Computed values

Crystal, Symmetry, Case, measured, Functional, Remark, Result
CdZn2S3, I-4m2, -, -, GGA-PBEsol, without LO-TO splitting, top optical phonon 317 cm-1
Be4Se3O, #215, "uniaxial ε_[110] = +2%, ε_⊥ = 0", -, N12, -, "energy relative to the unstrained cell 3.220 meV/atom; uniaxial stress, positive in tension 3.976 GPa"
InGa4AsBi4, #160, -, -, AM05, -, density of states within about 0.2 eV of the Fermi level 0.148 states/eV per atom
MgAl2Se3S, #8, -, -, GGA-PBEsol, -, shear modulus (Hill average) 19.79 GPa; Young's modulus (Hill average) 51.43 GPa; highest zone-centre vibration of the computed cell 436.1 cm⁻¹; energy of mixing from MgAl2Se4 and MgAl2S4 in the P-42m structure 3.758 meV/atom; Poisson's ratio (Hill average) 0.299; longitudinal speed of sound in a polycrystal 4.484 km/s
NaHgSbO4, #82, -, -, MACE-MPA-0 (machine-learned potential), doubtful: it relaxed to a cell whose proportions differ from the given one's by over 8%; without LO-TO splitting, top optical phonon 683 cm-1
VMoSSe3, #156, in the unit cell of TaMoSSe3, -, r2SCAN+D3(BJ), -, mean distance to the nearest neighbour 2.483 Å; mean distance from the V site to its 6 nearest neighbours 2.493 Å
NbIr3, Pm-3m, +1% uniaxial strain along [111], -, GGA-PBEsol, -, lowest optical phonon at the zone centre (negative if imaginary) 135.7 cm⁻¹
Nb2RuMo2, #139, -, -, r²SCAN, -, volume 16.2 Å³/atom
CsRbK2S2, #99, -, -, r²SCAN, -, mean electron mass 0.33 m_e
In2GaAl2Sb5, #160, pressure: 2 GPa, -, r²SCAN, -, lattice constant a 4.412 Å; lattice constant c 54.16 Å; density 5.250 g/cm³; mean distance to the nearest neighbour 2.677 Å; shortest distance from Ga to its first shell of neighbours 2.635 Å; longest distance from Ga to its first shell of neighbours 2.678 Å
In3Al2P4Sb, #44, -, -, r²SCAN, -, hole mass (harmonic mean over directions) 0.359 m_e
Nb5Hf, #12, -0.5% uniaxial deformation along [100], -, r²SCAN, without LO-TO splitting, top optical phonon 193 cm-1
Mg2ZnO3, #9, under biaxial strain of +2.4% in the (001) plane, -, r²SCAN, without LO-TO splitting, top optical phonon 539 cm-1
PbMgSSe, #115, -, -, AM05, -, calculated smallest direct gap 0.961 eV
MgNb2Ni3, P4/mmm, "+1.6% biaxial strain in the (001) plane, other dimensions held", -, HSEsol, -, lowest optical phonon at the zone centre (negative if imaginary) 92.45 cm⁻¹
Sn2Pb3Se2Te3, #160, -, -, SCAN0, -, calculated band gap 1.23 eV
hexagonal MoTe2, -, "uniaxial ε_[0001] = -1.5%, ε_⊥ = 0", -, LDA, -, "uniaxial stress, positive in tension -0.957 GPa"
Cu3Au-type Ni3Sn, -, -, volume = 13.03 Å³/atom (diffraction), LDA, -, volume 12.0 Å³/atom
RbBa2AgBr6, #146, -, -, r²SCAN, -, volume 39.9 Å³/atom
Pb2MgI6, #162, -, -, r2SCAN+D3(BJ), -, energy of formation -1.15 eV/atom
In2AlP2As, P3m1, -0.5% biaxial strain in the (0001) plane, -, GGA-PBEsol, -, "energy relative to the unstrained cell 0.565 meV/atom; mean in-plane stress, positive in tension -0.735 GPa"
BeZnS2, #122, -, -, PET-MAD-S 1.6 (machine-learned potential), -, bulk modulus 83 GPa
GaAl2B2Sb5, #160, -1% uniaxial deformation along [0001], -, mBJ, -, calculated band gap 0.00 eV
Ti2AgZnGa2, #187, pressure: 12 GPa, -, GGA-PBEsol, -, volume 14.2 Å³/atom
NiAg2In, #139, -, -, GGA-PBEsol, -, lowest optical phonon at the zone centre (negative if imaginary) 92.00 cm⁻¹
K6O2S, #162, pressure: 6 GPa, -, PBEsol0, -, lowest optical phonon at the zone centre (negative if imaginary) -114.2 cm⁻¹
CrNi4, #87, -, -, MACE-MPA-0 (machine-learned potential), -, bulk modulus 204 GPa
K5H4F, #166, -, -, r²SCAN, -, volume 21.6 Å³/atom
Sc2HfIr2, P-3m1, "+2.25% uniaxial strain along [11-20], other dimensions held", -, GGA-PBEsol, -, lowest optical phonon at the zone centre (negative if imaginary) 114.0 cm⁻¹
Hf2CrN, #194, -, -, MACE-MPA-0 (machine-learned potential), not the ground state, shear modulus (Hill average) 56.08 GPa; Young's modulus (Hill average) 146.8 GPa; elastic constant C11 271.6 GPa; elastic constant C12 120.9 GPa; elastic constant C13 61.30 GPa; elastic constant C33 174.1 GPa
CaSc2TiO6, #148, -, -, r²SCAN, without LO-TO splitting, top optical phonon 645 cm-1
Ba2Sc2Si2O, I4/mmm, -, -, GGA-PBEsol, -, lowest optical phonon at the zone centre (negative if imaginary) 75.22 cm⁻¹